According to DFT-r2SCAN, C14 Mn<sub>2</sub>Zr (P6<sub>3</sub>/mmc, hexagonal) (remark: doubtful: it includes the strain energy of another functional's geometry) has an energy of formation of 0.04 eV per atom. When Mn2Zr (P63/mmc) is measured, the formation enthalpy is -74.1 kJ/mol, or -0.256 eV/atom (powder, high-temperature direct synthesis calorimetry).

According to DFT-PBEsol, TiPtN<sub>2</sub> (R-3m, rhombohedral) (at 15 GPa) has a volume of 9.8 Å³ per atom.

At the DFT-PBEsol level, ordered Al<sub>0.5</sub>In<sub>0.5</sub>CuO<sub>2</sub> (P-3m1, trigonal) ((0001)-plane biaxial strain: -0.8%) shows a lattice constant a of 3.043 Å, a lattice constant c of 11.62 Å, a density of 5.929 g/cm³, a mean distance to the nearest neighbour of 1.901 Å, a shortest distance from Cu to its first shell of neighbours of 1.848 Å and a longest distance from Cu to its first shell of neighbours of 1.856 Å.

At the PBE+D3(BJ) level, ordered Cd<sub>0.5</sub>Hg<sub>0.5</sub>Se<sub>0.5</sub>Te<sub>0.5</sub> (P3m1, trigonal) ((0001)-plane biaxial strain: -1%) shows an energy relative to the unstrained cell of 1.430 meV/atom and a mean in-plane stress, positive in tension of -0.706 GPa.

At the DFT-PBE level, Pb<sub>2</sub>Y (P6/mmm, hexagonal) shows a theoretical band gap of 0.00 eV.

At the PBE+D3(BJ) level, 2H-SnS<sub>2</sub> (P-3m1, trigonal) (+1.5% shear deformation between [11-20] and [0001]) shows a mean distance to the nearest neighbour of 2.580 Å, a shortest distance from S to its first shell of neighbours of 2.580 Å and a longest distance from S to its first shell of neighbours of 2.586 Å.

At the DFT-PBEsol level, ZrTiN2 (P-6m2) (+1.5% biaxial strain in the (0001) plane) shows a lattice constant a of 3.094 Å, a lattice constant c of 5.224 Å, a density of 6.408 g/cm³, a mean distance to the nearest neighbour of 2.195 Å, a shortest distance from Ti to its first shell of neighbours of 2.176 Å and a longest distance from Ti to its first shell of neighbours of 2.176 Å.

According to EAM (force field), CuAl<sub>2</sub> (I4/mmm, tetragonal) (uniaxial [100] strain of -2%) has an energy relative to the unstrained cell of 3.662 meV/atom and a uniaxial stress, positive in tension of -4.484 GPa.

At the DFT-PBE level, Sn<sub>2</sub>Zn<sub>3</sub>Ag<sub>3</sub> (Pmm2, orthorhombic) shows a volume of 19.3 Å³ per atom.

At the DFT-PBEsol level, α′-V<sub>2</sub>NaO<sub>5</sub> shows an energy of formation of -2.38 eV per atom.

At the DFT-PBEsol level, Al3PAsSb (P3m1) (on the lattice of Ga3PAsSb) shows a theoretical smallest direct gap of 0.675 eV.

According to rVV10, Al<sub>2</sub>ZnP<sub>2</sub>I<sub>2</sub> (R3m, rhombohedral) (at 4 GPa) has a volume of 24.7 Å³ per atom.

At the DFT-PBE level, InSc<sub>2</sub>YN<sub>4</sub> (R3m, rhombohedral) ((0001)-plane biaxial strain: +1.5%) shows a mean electron mass of 0.44 electron masses.

According to revPBE, RuTiSr<sub>2</sub>O<sub>6</sub> (I4/m, tetragonal) has a density of states within about 0.2 eV of the Fermi level of 0.597 states/eV per atom.

According to DFT-PBEsol, ordered NaTa<sub>0.5</sub>Nb<sub>0.5</sub>O<sub>3</sub> (P4/mmm, tetragonal) ((001) biaxial strain, ε<sub>∥</sub> = -4.5%, ε<sub>⊥</sub> = 0) (remark: doubtful) has a mean electron mass of 0.36 electron masses.

According to BLYP, Bi<sub>2</sub>ZrCa (R-3m, rhombohedral) has an energy of formation of -0.62 eV per atom.

According to HSE06@PBE, AsTaF<sub>8</sub> (Cmmm, orthorhombic) (at 1.5 GPa) has a theoretical smallest direct gap of 4.445 eV.

According to DFT-r2SCAN, ordered Mg<sub>0.5</sub>Hg<sub>0.5</sub>S (R3m, rhombohedral) ((0001)-plane biaxial strain: -3%) has a lattice constant a of 3.984 Å, a lattice constant c of 20.50 Å, a density of 5.109 g/cm³, a mean distance to the nearest neighbour of 2.457 Å, a shortest distance from Hg to its first shell of neighbours of 2.527 Å and a longest distance from Hg to its first shell of neighbours of 2.541 Å.

At the DFT-PBE level, ordered Sc<sub>0.8</sub>In<sub>0.2</sub>N (R-3m, rhombohedral) (remark: doubtful: it includes the strain energy of another functional's geometry) shows an energy of formation of -1.50 eV per atom.

According to DFT-PBEsol, B2 RhFe (Pm-3m, cubic) ((001)-plane biaxial strain: -4.5%) has a lowest optical phonon at the zone centre (negative if imaginary) of 196.5 cm⁻¹.

According to B3LYP, Ge<sub>3</sub>Sc<sub>2</sub>Se<sub>3</sub>Te<sub>3</sub> (C2/m, monoclinic) (remark: doubtful: the step to a band edge, which was taken from another method's bands, may not hold here) has a theoretical band gap of 1.34 eV.

At the PBE+D3(BJ) level, ordered In<sub>0.125</sub>Ga<sub>0.875</sub>Te (P3m1, trigonal) shows a theoretical smallest direct gap of 0.358 eV.

At the MS2 level, ZnHgSiSe<sub>4</sub> (I-4, tetragonal) (remark: doubtful: it includes the strain energy of another functional's geometry) shows an energy of formation of -0.42 eV per atom.

According to DFT (LDA), AuCo<sub>2</sub> (P6<sub>3</sub>/mmc, hexagonal) (at 6 GPa) has a net moment of 1.17 μB per atom.

According to DFT-PBE, Sn<sub>3</sub>PtP<sub>2</sub> (P1, triclinic) ((001)-plane biaxial strain: -2.4%) has a density of states within about 0.4 eV of the Fermi level of 0.154 states/eV per atom.

At the DFT-PBEsol level, Co2PtNi2 (R-3m) (+1.6% biaxial strain in the (0001) plane) shows a net moment of 1.03 μB per atom.

At the PBE+D3(BJ) level, InGa3Te2Se2 (P3m1) (-1% uniaxial strain along [0001]) shows a lattice constant a of 4.002 Å, a lattice constant c of 16.18 Å, a density of 5.454 g/cm³, a mean distance to the nearest neighbour of 2.572 Å, a shortest distance from Ga to its first shell of neighbours of 2.442 Å and a longest distance from Ga to its first shell of neighbours of 2.650 Å.

At the DFT-PBE level, cubic TaN shows a volume of 10.8 Å³ per atom. In experiments on TaN (P6/mmm), the volume is 11.28 Å³/atom (diffraction).

At the DFT-PBE level, CuInGeS4 (I-4) (-2.4% biaxial strain in the (001) plane) shows a strain normal to the (001) plane of 2.704 %.

At the PET-MAD-S 1.6 (machine-learned potential) level, GePbCSn (Pmm2, orthorhombic) (remark: doubtful: it relaxed to a cell whose proportions differ from the given one's by over 8%) shows an energy of formation of 0.77 eV per atom.

According to DFT-PBE, fcc Co has a density of states within about 0.2 eV of the Fermi level of 1.126 states/eV per atom, a mean Fermi velocity of 3.845 10⁵ m/s, a spin polarisation near the Fermi level of -73.45 % and a largest spin moment on one atom of 1.698 μB. Experimentally, Co (cubic close-packed (fcc), nanocrystalline, Fm-3m) has an ordered moment of 1.8 μB (film, 21.6 nm, for Co, 300 K, SQUID magnetometry).

At the GFN1-xTB (tight binding) level, Ge<sub>2</sub>Si (P3m1, trigonal) shows an elastic constant C33 of 134.6 GPa and an elastic constant C44 of 33.17 GPa.